Simulation summary

- CuMnZr2 in P4/mmm: r²SCAN (remark: metallic, and in good metals electrons carry most of the heat) Pugh ratio (K/G) 2.85, longitudinal acoustic velocity 4.64 km/s, sound velocity vT (shear mode) 2.27 km/s, average sound velocity 2.55 km/s, T_Debye 289 K, minimum lattice contribution to the thermal conductivity 0.74 W/mK
- IrRhZr2 in Cmcm: r²SCAN (remark: metallic, and in good metals electrons carry most of the heat) Pugh ratio (K/G) 2.95, longitudinal acoustic velocity 4.98 km/s, sound velocity vT (shear mode) 2.41 km/s, average sound velocity 2.70 km/s, T_Debye 306 K, minimum lattice contribution to the thermal conductivity 0.79 W/mK
- CPY3 in Cmcm: r²SCAN (remark: metallic, and in good metals electrons carry most of the heat) Pugh ratio (K/G) 1.57, longitudinal acoustic velocity 5.88 km/s, sound velocity vT (shear mode) 3.45 km/s, average sound velocity 3.82 km/s, T_Debye 412 K, minimum lattice contribution to the thermal conductivity 0.93 W/mK
- Ga9O2S13Tl3 in P-6: r²SCAN Pugh ratio (K/G) 2.15, longitudinal acoustic velocity 3.65 km/s, sound velocity vT (shear mode) 1.95 km/s, average sound velocity 2.18 km/s, T_Debye 231 K, minimum lattice contribution to the thermal conductivity 0.53 W/mK
- AuLa2Pd9 in P4/mmm: r²SCAN (remark: metallic, and in good metals electrons carry most of the heat) Pugh ratio (K/G) 3.28, longitudinal acoustic velocity 4.03 km/s, sound velocity vT (shear mode) 1.88 km/s, average sound velocity 2.11 km/s, T_Debye 242 K, minimum lattice contribution to the thermal conductivity 0.64 W/mK
- Al5Co6Nb in Cmmm: r²SCAN (remark: metallic, and in good metals electrons carry most of the heat) Pugh ratio (K/G) 1.57, longitudinal acoustic velocity 7.04 km/s, sound velocity vT (shear mode) 4.13 km/s, average sound velocity 4.58 km/s, T_Debye 595 K, minimum lattice contribution to the thermal conductivity 1.6 W/mK
- YPtIn5 in P4/mmm: r²SCAN (remark: metallic, and in good metals electrons carry most of the heat) Pugh ratio (K/G) 2.61, longitudinal acoustic velocity 3.63 km/s, sound velocity vT (shear mode) 1.83 km/s, average sound velocity 2.05 km/s, T_Debye 214 K, minimum lattice contribution to the thermal conductivity 0.50 W/mK
- Mn2CoAl2B2 in Cmmm: r²SCAN (remark: metallic, and in good metals electrons carry most of the heat) Pugh ratio (K/G) 1.07, longitudinal acoustic velocity 7.58 km/s, sound velocity vT (shear mode) 4.88 km/s, average sound velocity 5.36 km/s, T_Debye 738 K, minimum lattice contribution to the thermal conductivity 2.1 W/mK
- tetragonal AgO3Ta: r²SCAN Pugh ratio (K/G) 1.92, longitudinal acoustic velocity 5.93 km/s, sound velocity vT (shear mode) 3.29 km/s, average sound velocity 3.66 km/s, T_Debye 474 K, minimum lattice contribution to the thermal conductivity 1.3 W/mK
- Sc5CoGa4 in P4/mmm: r²SCAN (remark: metallic, and in good metals electrons carry most of the heat) Pugh ratio (K/G) 2.37, longitudinal acoustic velocity 5.13 km/s, sound velocity vT (shear mode) 2.67 km/s, average sound velocity 2.99 km/s, T_Debye 339 K, minimum lattice contribution to the thermal conductivity 0.85 W/mK
- As3Cr3K2 in Amm2: r²SCAN (remark: metallic, and in good metals electrons carry most of the heat) Pugh ratio (K/G) 1.55, longitudinal acoustic velocity 3.86 km/s, sound velocity vT (shear mode) 2.27 km/s, average sound velocity 2.52 km/s, T_Debye 260 K, minimum lattice contribution to the thermal conductivity 0.56 W/mK [experiment: As3Cr3K2 (hexagonal quasi-one-dimensional, P-6m2): Debye temperature 218 K (ceramic, calorimetric, low-temperature specific heat)]
- K3Al2(PO4)3 in Pna21: r²SCAN Pugh ratio (K/G) 1.58, longitudinal acoustic velocity 5.09 km/s, sound velocity vT (shear mode) 2.98 km/s, average sound velocity 3.31 km/s, T_Debye 395 K, minimum lattice contribution to the thermal conductivity 0.99 W/mK